Crystal & Case & experiment & Method & Remark & ω_max(Γ) [1/cm] \\
\hline
4H-silicon carbide & -2.4% strain along [0001], no Poisson relaxation & unstrained SiC (3C (zinc blende), F-43m): highest zone-centre phonon = 797.5 cm⁻¹ (292 K, FTIR reflectance) & PBEsol & without LO-TO splitting & 943 \\
cinnabar mercury telluride & (0001) biaxial strain, ε_∥ = +2%, ε_⊥ = 0 & HgTe (zinc blende, F-43m): highest zone-centre phonon = 116 cm⁻¹ (film, 1.5 K, resonant Raman scattering) & PBE & without LO-TO splitting & 172 \\